Simulation summary

formula; symmetry; method; remark; mean atomic volume [Å³/atom]; experiment
L12 CuPd₃; -; PET-OMat-S (machine-learned potential); -; 14.5; -
NbAsP; C2/m; PBEsol; -; 16.5; -
WCrO₆; Pmm2; PET-MAD-S 1.6 (machine-learned potential); doubtful: it relaxed to a cell whose proportions differ from the given one's by over 8%; 14.0; -
wurtzite BP; -; SevenNet-0+D3(BJ) (machine-learned potential); -; 11.4; BP (F-43m): volume 11.68 Å³/atom (diffraction)
NbCo2Al; P4/mmm; PET-OMat-S (machine-learned potential); -; 12.9; -
In₄N₃As; Cm; GFN1-xTB (tight binding); -; 19.4; -
Zr₂SnGeO₈; I4̄2m; r²SCAN; -; 10.9; -
GaInPSb; P3m1; PBE; -; 28.2; -
In₃Al₂GaSe₆; Cm; PBE+D3(BJ); -; 23.8; -
Al₃GaO₆; Cm; WC; -; 9.8; -
CdSn₅O₆; Pmm2; PBE+D3(BJ); -; 17.1; -
Cd₂SeS; P4̄m2; Stillinger-Weber (force field); -; 26.2; -